AuPt2Sn [P4/mmm] was studied in PBEsol, where its density of states within about 0.2 eV of the Fermi level equals 0.499 states/eV per atom and its mean Fermi velocity equals 5.120 10⁵ m/s.

NiLiHf [I4mm] was studied in PBEsol, where its resistivity times mean free path, ρλ (mean over directions) equals 15.58 10⁻¹⁶ Ω m², its resistivity times mean free path, ρλ (in the basal plane) equals 14.57 10⁻¹⁶ Ω m², its resistivity times mean free path, ρλ (along c) equals 18.09 10⁻¹⁶ Ω m², its Poisson's ratio (Hill average) equals 0.302, its longitudinal speed of sound in a polycrystal equals 3.816 km/s and its transverse speed of sound in a polycrystal equals 2.033 km/s.

Within MACE-MPA-0 (machine-learned potential), ZrNiCuSi2 [I-4m2] is found to have a bulk modulus of 147 GPa.

PbH2CdO2Cl2 [P3m1] was studied in r²SCAN (remark: without LO-TO splitting), where its highest zone-center phonon equals 3722 cm⁻¹.

Within PBEsol, CuLi4Si [P4/mmm] (remark: without LO-TO splitting) is found to have a highest zone-center phonon of 382 cm⁻¹.

Within PBEsol, scheelite lanthanum niobate (+1.6% equibiaxial strain in (001)) is found to have a volume of 14.1 Å³ per atom. When unstrained LaNbO4 (C2/c) is measured, the volume is 13.85 Å³/atom (diffraction).

Ga4InAs2Sb3 [Imm2] was studied in HSE06, where its calculated smallest direct gap equals 0.426 eV and its hole mass (harmonic mean over directions) equals 0.074 m_e.

Within HSE06, PtPdNa4H4 [Cmmm] is found to have a density of states within about 0.2 eV of the Fermi level of 0.042 states/eV per atom.

Within r2SCAN+SOC, Cr7Ge [Pm-3] is found to have a density of states within about 0.2 eV of the Fermi level of 0.760 states/eV per atom.

CdNaP [P6_3/mmc] was studied in GAM (remark: without LO-TO splitting), where its highest zone-center phonon equals 257 cm⁻¹.

Al5ZrTi2 [I4/mmm] was studied in PBEsol, where its bulk modulus equals 114 GPa.

Within r2SCAN+D3(BJ), indium monosulfide (InS) [Pnnm] (+1% equibiaxial strain in (001)) is found to have a static dielectric constant of 14.9.